When the KO2Tl(11-20) surface (space group R-3m, no. 166) (slab thickness = 8.6 Å) is calculated with mBEEF (remark: doubtful: it includes the strain energy of another functional's geometry), the γ_surf is 0.5 J/m2. We ran DFT (r2SCAN) on a (100)-oriented surface of CrAs2 (chromium diarsenide) (space group C2/m, no. 12) (slab thickness = 3.8 Å) (remark: doubtful: it includes the strain energy of another functional's geometry) and found that its γ_surf is 0.4 J/m2. We ran DFT (PBEsol) on AgSrTe3V (space group P21/m, no. 11) and found that its cell parameter a is 7.899 Å, its cell length b is 4.189 Å, its c-axis lattice parameter is 9.812 Å, its ρ_calc is 6.686 g/cm³, its mean nearest-neighbor separation is 2.840 Å and its angle between the a and c axes of the conventional cell is 105.7 °. When Nb substituting for Mo (next to 8 Mo and 4 Ni) in Mo6PtNi (space group P4/mmm) (1 in 24) is calculated with r2SCAN+SOC (remark: doubtful: it includes the strain energy of another functional's geometry), the substitution energy E_sub is 0.0 eV. When the FeNi3(0001) surface (space group P63/mmc, no. 194) (slab thickness = 6.0 Å) is calculated with PBEsol+DMFT, the largest persistent d-electron local moment in the paramagnet is 2.731 μB and the largest instantaneous d-shell magnetic moment is 2.882 μB. When the CuSn2(100) surface (space group Pnma, no. 62) (slab thickness = 8.0 Å) is calculated with hybrid DFT (HSE06), the D(E) averaged from about 0.2 eV below to about 0.2 eV above EF is 0.394 states/eV per atom. We ran DFT (LDA) on a (10-11)-oriented surface of U2N3 (diuranium trinitride) (space group P-3m1, no. 164) (slab thickness = 8.3 Å) and found that its E_vac − EF is 2.5 eV. We ran DFT (r2SCAN) on Pt-site Ag (next to 2 In and 10 Pt) in InPt5 (space group P-62m, no. 189) (substituted fraction x = 1/30) and found that its D(E) averaged from about 0.4 eV below to about 0.4 eV above EF is 0.905 states/eV per atom. We ran r2SCAN+SOC on a neutral In-on-Bi antisite in Ti5InBi2 (space group C2/c) (32-atom cell, from the pure elements) (remark: doubtful: it includes the strain energy of another functional's geometry) and found that its formation energy is 0.1 eV. We ran HSE06+D3(BJ) on S substituting for Te (site 1 of 4) in HfZrTa2Te8 (space group P-3m1) (1 in 24) and found that its substitution energy E_sub is -0.9 eV. We ran r2SCAN+rVV10 on the AlGeSc(100) surface (space group Cmcm, no. 63) (slab thickness = 9.8 Å) and found that its E_vac − EF is 4.0 eV. When Te-site S in CuSc4Te (space group P21/m, no. 11) (substituted fraction x = 1/4) is calculated with r2SCAN+SOC, the D(E) averaged from about 0.4 eV below to about 0.4 eV above EF is 0.949 states/eV per atom. We ran HSE06+D3(BJ) on a 2D slab of INU (space group P4/nmm, no. 129) (1 layer thick) (remark: doubtful) and found that its computed energy gap is 1.0 eV. We ran PET-OMat-S (machine-learned potential) on CoCu2Ni3 (space group P-3m1, no. 164) and found that its GH is 77.59 GPa, its E_VRH is 203.2 GPa, its elastic constant C11 is 311.8 GPa, its elastic constant C12 is 124.6 GPa, its elastic constant C13 is 100.9 GPa and its elastic constant C33 is 320.6 GPa. We ran hybrid DFT (HSE06) on the (010) surface of NbRhNi (space group Amm2) (3.6 Å film) and found that its E_vac − EF is 4.1 eV. When Ir-site Zn (next to 1 Cr and 11 Ir) in CrIr8 (space group I4/mmm, no. 139) (substituted fraction x = 1/24) is calculated with hybrid DFT (HSE06) (remark: doubtful: it includes the strain energy of another functional's geometry), the substitution energy E_sub is 0.3 eV. When Te-site P (site 3 of 4) in ITaTe4 (space group P-1, no. 2) (dopant: P, 12.5%) is calculated with HSE06+D3(BJ), the computed highest occupied to lowest unoccupied eigenvalue gap is 0.000 eV. When Sc3RhIn3Sn2 (space group P-62m) is calculated with r2SCAN+SOC, the D(E) averaged from about 0.2 eV below to about 0.2 eV above EF is 0.350 states/eV per atom. When CuPtW (space group P4/nmm, no. 129) is calculated with hybrid DFT (HSE06), the D(E) averaged from about 0.2 eV below to about 0.2 eV above EF is 0.354 states/eV per atom. We ran HSE12 on AsGa2P (space group P21/m, no. 11) and found that its computed energy gap is 1.3 eV. Measurements on AsGa2P (alloy, F-43m) find a band gap of 2.0 eV (300 K). We ran DFT (r2SCAN) on In3O6Sn2Ti (space group C2/m, no. 12) and found that its ρ_calc is 6.612 g/cm³, its mean nearest-neighbor separation is 2.111 Å, its cell parameter a is 5.714 Å, its cell length b is 9.687 Å, its c-axis lattice parameter is 6.850 Å and its angle between the a and c axes of the conventional cell is 106.0 °. When KNbO3 (potassium metaniobate) (space group Pm, no. 6) is calculated with hybrid DFT (HSE06), the computed largest Eg near the Fermi energy is 3.299 eV and the computed highest occupied to lowest unoccupied eigenvalue gap is 3.299 eV. When the CdPb4S5(100) surface (space group Immm, no. 71) (slab thickness = 8.2 Å) is calculated with DFT (r2SCAN) (remark: doubtful: the cells may differ in a second way, such as a distortion that only some of them made, so their differences needn't come from the stated change), the γ_surf is 0.3 J/m2. We ran rev-vdW-DF2 on a sheet of CdCl2-type CdBr2 (space group R-3m) (5 layers) and found that its ionisation energy is 7.3 eV.